formula, symmetry, case, theory, remark, result, experiment
TiAgB, Cmcm, -, HSE06 hybrid DFT, without LO-TO splitting, highest Γ-point phonon frequency 856 cm^-1, -
NiSi2, Fm-3m, +0.75% biaxial strain in the (110) plane, PBEsol+DMFT, -, largest long-lived d-shell local moment in the paramagnetic state 0.040 Bohr magnetons; largest instantaneous d-shell magnetic moment 0.975 Bohr magnetons; m*/m_band 1.063, -
trigonal ordered GaP0.5Sb0.5, P3m1, -1% uniaxial deformation along [1-100], GGA-PBEsol, -, volume 24.0 Å³/atom, -
monoclinic MgWS4, P2/c, -, GGA-PBEsol, -, Hill-averaged shear modulus GH 17.81 GPa; modulus of elasticity (Hill average) 49.09 GPa; ν (Hill average) 0.378; polycrystalline longitudinal sound velocity 4.419 km s⁻¹; transverse wave speed cT in a polycrystalline solid 1.956 km s⁻¹; elastic-constant Debye temperature TD 242.1 K, -
tetragonal Au2CdI4, P-42m, -, r2SCAN meta-GGA, -, enthalpy of formation -0.39 eV/atom, -
monoclinic Cu2SiSe3, Cc, -, r2SCAN+SOC, -, "theoretical direct gap Eg,dir 0.661 eV", -
hexagonal SrPt3Si2, P6/mmm, -, WC, -, theoretical band gap 0.00 eV, -
tetragonal V2Mn, I4/mmm, under biaxial strain of -1.5% in the (110) plane, optB88-vdW, -, density of states N(E) averaged over approximately EF ± 0.2 eV 0.504 states/eV per atom; average Fermi velocity 5.220 10⁵ m/s; E_strain 6.337 meV/atom; average of the two in-plane principal stresses (tension taken as positive) -5.619 GPa, -
rhombohedral CaAu4P2, R-3m, -, AM05, -, theoretical band gap 0.00 eV, -
C54 TiSi2, Fddd, -, DFT-LDA, without LO-TO splitting, highest Γ-point phonon frequency 445 cm^-1, -
orthorhombic CoFeB2, Amm2, -, HSE06 hybrid DFT, -, theoretical band gap 0.00 eV, -
zinc blende indium nitride, -, "-4.5% biaxial strain in (110), no Poisson relaxation", SevenNet-l3i5 (machine-learned potential), without LO-TO splitting, highest Γ-point phonon frequency 485 cm^-1, "InN (F-43m): highest zone-centre phonon 457 cm⁻¹ (film, Raman scattering)"